Computed values

formula & space group & case & measured & method & remark & highest phonon wavenumber at q = 0 (without LO–TO splitting) [cm^-1] \\
\hline
InAl3AsSb3 & R3m & - & - & PET-OMat-S (machine-learned potential) & without LO-TO splitting & 319 \\
CoB2O4 & C2/c & - & - & PET-OMat-S (machine-learned potential) & not the ground state; without LO-TO splitting & 1095 \\
intermetallic ZrRhPdAu & Pmmm & +1.6% uniaxial strain along [010] & - & hybrid DFT (HSE06) & without LO-TO splitting & 193 \\
yttrium hafnium nitride YHfN2 & R-3m & - & - & hybrid DFT (HSE06) & without LO-TO splitting & 568 \\
barium silver gold fluoride BaAgAuF6 & C2 & - & - & DFT-PBEsol & without LO-TO splitting & 589 \\
β-silicon nitride & - & +1.12% shear strain between [0001] and [1-100] & unstrained Si3N4 (P63/m): highest zone-centre phonon = 1047 cm⁻¹ (Raman) & DFT-PBEsol & without LO-TO splitting & 1040 \\
intermetallic MgLu3Y2 & P4/mmm & on the lattice of MgLa3Y2 & - & SevenNet-l3i5 (machine-learned potential) & without LO-TO splitting & 131 \\
intermetallic Ir2MgAl & P4/mmm & - & - & DFT (r2SCAN) & without LO-TO splitting & 392 \\
Li2InAlSe2S2 & C2 & - & - & DFT-PBEsol & without LO-TO splitting & 440 \\
intermetallic MgLaCu2Al & I-4m2 & - & - & DFT (r2SCAN) & without LO-TO splitting & 287 \\
intermetallic Sr2PdCu & R3m & -1% biaxial strain in the (11-20) plane & - & DFT-PBEsol & without LO-TO splitting & 204 \\
InGaI6 & C2 & on the lattice of InGaAt6 & - & r2SCAN+D3(BJ) & without LO-TO splitting & 170 \\